Calculated properties

r2SCAN+U run on Na2NiAlO4 (#2) finished: avg. altermagnetic splitting ΔE_avg = 0.000 eV, maximal altermagnetic spin-splitting energy = 0.00 eV, degree of spin polarisation of a current flowing in the best direction = 0.0 %
r²SCAN run on K2HP3O9 (#1) finished: volume = 16.6 A^3/atom
r²SCAN run on Mn2SbAs (Pnma) finished: volume = 19.6 A^3/atom
r²SCAN run on VWB4 (#186) finished: E_form = -0.54 eV/atom
r2SCAN+U run on Cu2NiSiO5 (#12) finished: largest site-resolved magnetic moment = 1.71 μB
r2SCAN+rVV10 run on K2LiLaBi2 (P-4m2) finished: E_form = -0.76 eV/atom
r2SCAN+rVV10 run on CsCuCrF6 (Imma) finished: net magnetic moment μ = 0.00 μB/atom
r²SCAN run on CsSn (I-4) finished: net magnetic moment μ = 0.00 μB/atom
GGA-PBE run on KLiWO4 (#173) finished: volume = 18.6 A^3/atom
r2SCAN+U run on CuNiCo3O8 (#8) finished: net magnetic moment μ = 0.00 μB/atom
r2SCAN+rVV10 run on MgBeTe2 (Pmc21) finished: volume = 27.6 A^3/atom
GGA-PBE run on KIrS2 (P-3m1) finished: volume = 20.8 A^3/atom
r²SCAN run on BaP3 (C2/m) finished: computed smallest valence-to-conduction band separation at the same k-point = 0.28 eV
r2SCAN+rVV10 run on Ta4AlC3 MAX phase finished: net magnetic moment μ = 0.00 μB/atom
r²SCAN run on KAuTe (#74) finished: mass density = 5.71 g/cm3, energy above the convex hull of competing phases = 16 meV per atom
PBE0 run on alpha-LiGaO2 finished: volume = 8.8 A^3/atom [observed: LiGaO2 (Pna21): volume 10.75 Å³/atom (diffraction)]
r²SCAN run on Rb3GdO3 (#198) finished: mass density = 5.04 g/cm3, energy above the convex hull of competing phases = 170 meV per atom, cohesive energy = 4.03 eV/atom
r²SCAN run on SrOs2O6 (R32) finished: E_form = -1.60 eV/atom
r2SCAN+rVV10 run on Fe2O(OH)2Cl2 (#12) finished: largest site-resolved magnetic moment = 3.54 μB, saturation magnetic polarisation J_s = 0.00 T, energy of the lowest non-ferromagnetic order relative to the ferromagnetic state = -239.1 meV per magnetic atom
r2SCAN+U+V (U and V by linear response) run on MoCl3 (#163), element: Mo finished: maximum local magnetic moment (r2SCAN+U+V) = 2.16 μB
r2SCAN+rVV10 run on CrMoBr6 (P42/m) finished: E_form = -0.88 eV/atom
HSE06 run on Cr(OH)2 (#12) finished: computed smallest valence-to-conduction band separation at the same k-point = 3.37 eV
r2SCAN+rVV10 run on NaAs2F7 (#44) finished: E_form = -2.43 eV/atom
r2SCAN+U run on BaCo2O4 (#5) finished: volume = 15.8 A^3/atom